Crystal & Symmetry & System & Theory & Volume [Å³ per atom] & experimental value \\
\hline
InSbSe$_3$ & Cmc2$_1$, No. 36 & -1.5% uniaxial strain along [100] & r²SCAN+D3(BJ) & 27 & - \\
magnesium cadmium oxide (Mg$_7$CdO$_8$) & R-3m, No. 166 & - & PET-OMat-S+D3(BJ) (machine-learned potential) & 10 & - \\
AlInGaAsP$_2$ & C222$_1$, No. 20 & - & LDA & 22 & - \\
Ba$_2$AlO$_3$Cl & P4/nmm, No. 129 & - & r²SCAN & 17 & - \\
titanium antimonide (Ti$_3$Sb) & Pm-3n, No. 223 & - & HSE06 & 17 & volume = 17.76 Å³/atom (diffraction) \\
PNO & P-4 & - & PET-OMAD-S (machine-learned potential) & 13 & - \\
As$_4$S$_3$O & P1, No. 1 & -1.5% biaxial strain in the (001) plane & HSE06+D3(BJ) & 20 & - \\
CBrN & Pmmn, No. 59 & - & HSE06+D3 & 24 & - \\
Cd2GeSiAs4 & I-4 & at 1.5 GPa & SG4 & 24 & - \\
Mg3GaN & Pm-3m & - & WC & 16 & - \\
NbMoRh$_2$Pt$_2$Zn$_2$ & C222, No. 21 & - & SevenNet-l3i5 (machine-learned potential) & 15 & - \\
cesium lithium indium iodide (Cs$_2$LiInI$_4$) & P2/m, No. 10 & - & r²SCAN & 46 & - \\